Simulation summary

Crystal, Symmetry, Case, Functional, Remark, Result, experiment
ScZr3N, "Pm-3m, #221", pressurized to 1.5 GPa, WC, -, density of states within about 0.2 eV of the Fermi level 0.907 states/eV per atom, -
Sn2AuCu2Ag, "I4mm, #107", -, r2SCAN, -, density of states within about 0.2 eV of the Fermi level 0.299 states/eV per atom, -
AgSbPCl, Amm2, at 4.5 GPa, PBE+D3(BJ), -, density of states within about 0.2 eV of the Fermi level 0.188 states/eV per atom, -
InBAsSb, "Pmm2, #25", -, PBE, doubtful, density of states within about 0.2 eV of the Fermi level 0.254 states/eV per atom, -
PtCoSi2, "Pmc2_1, #26", -, PBEsol, -, density of states within about 0.2 eV of the Fermi level 0.226 states/eV per atom, -
Au2PtMn3Sb3, "P3m1, #156", -, LDA, -, density of states within about 0.2 eV of the Fermi level 0.345 states/eV per atom; spin polarisation near the Fermi level -5.51 %; largest spin moment on one atom 4.310 μB, -
GaInN2, P-6m2, -, PBEsol, doubtful, density of states within about 0.2 eV of the Fermi level 0.008 states/eV per atom, -
Ag2Cu2Al3, I4mm, -, r2SCAN, -, density of states within about 0.2 eV of the Fermi level 0.186 states/eV per atom, -
TiAlO3, "P3m1, #156", -, PBE+D3(BJ), doubtful, density of states within about 0.2 eV of the Fermi level 0.220 states/eV per atom; spin polarisation near the Fermi level 91.19 %, -
Nb2CSi, "Pmmn, #59", -, LDA, -, density of states within about 0.2 eV of the Fermi level 0.594 states/eV per atom, -
CuMg3O4, "Pm-3m, #221", -, LAK, -, density of states within about 0.2 eV of the Fermi level 0.170 states/eV per atom, -
full-Heusler AlNi2Mn, -, -1.5% strain applied along the [001] axis, PBEsol, -, "density of states within about 0.2 eV of the Fermi level 0.663 states/eV per atom; mean Fermi velocity 4.290 10⁵ m/s; spin polarisation near the Fermi level -33.72 %; largest spin moment on one atom 3.187 μB; energy relative to the unstrained cell 0.462 meV/atom; uniaxial stress, positive in tension -0.628 GPa", -
VZrSe2Te2, "Pm, #6", shear strain of +2.25% between the [010] and [001] directions, LDA, -, density of states within about 0.2 eV of the Fermi level 0.575 states/eV per atom; spin polarisation near the Fermi level 57.40 %; largest spin moment on one atom 1.537 μB, -
HfTi2BaO6, "P4/mmm, #123", -, PBE, -, density of states within about 0.2 eV of the Fermi level 0.480 states/eV per atom; shear modulus (Hill average) 59.39 GPa; Young's modulus (Hill average) 159.9 GPa; elastic constant C11 283.2 GPa; elastic constant C12 133.5 GPa; elastic constant C13 97.92 GPa, -
TaNb3N4, P-6m2, +1.5% uniaxial strain along [0001], LAK, doubtful, density of states within about 0.2 eV of the Fermi level 0.038 states/eV per atom, -
Zn3CTe, Pmmm, -, LDA, -, density of states within about 0.2 eV of the Fermi level 0.221 states/eV per atom, -
alpha-Sr2VO4, I4/mmm, "+1.5% biaxial strain in the (110) plane, other dimensions held", vdW-DF-cx, -, density of states within about 0.2 eV of the Fermi level 0.330 states/eV per atom; spin polarisation near the Fermi level 83.74 %; largest spin moment on one atom 0.758 μB, -
VWS4, "R3m, #160", -, PBE, -, density of states within about 0.2 eV of the Fermi level 0.292 states/eV per atom; spin polarisation near the Fermi level -44.65 %; largest spin moment on one atom 0.898 μB, -
AlRhTi2, "P4/mmm, #123", -, LDA, -, density of states within about 0.2 eV of the Fermi level 1.113 states/eV per atom; mean Fermi velocity 2.810 10⁵ m/s, -
Heusler Ni2VSn, Fm-3m, -, PW91, -, density of states within about 0.2 eV of the Fermi level 1.181 states/eV per atom; mean Fermi velocity 2.022 10⁵ m/s; spin polarisation near the Fermi level 48.78 %; largest spin moment on one atom 0.741 μB, -
Nb2AsP, "Imm2, #44", +0.5% (001) biaxial strain, PBE, doubtful, density of states within about 0.2 eV of the Fermi level 0.182 states/eV per atom, -
HfTiCSi, "R3m, #160", -, PBEsol, -, "density of states within about 0.2 eV of the Fermi level 0.390 states/eV per atom; mean Fermi velocity 4.836 10⁵ m/s; Drude plasma energy (mean over directions) 4.667 eV; Drude plasma energy (in the basal plane) 4.944 eV; Drude plasma energy (along c) 4.055 eV; resistivity times mean free path, ρλ (mean over directions) 13.06 10⁻¹⁶ Ω m²", -
HgSb3, I4/mmm, on the lattice of HgBi3, r2SCAN, doubtful, density of states within about 0.2 eV of the Fermi level 0.526 states/eV per atom, -
double perovskite MoMnBa2O6, -, -, PBEsol, -, density of states within about 0.2 eV of the Fermi level 0.343 states/eV per atom; spin polarisation near the Fermi level 6.58 %; largest spin moment on one atom 3.531 μB, "ordered moment = 4.04 μB (cubic rock-salt-ordered double perovskite, powder, for Mn, neutron diffraction)"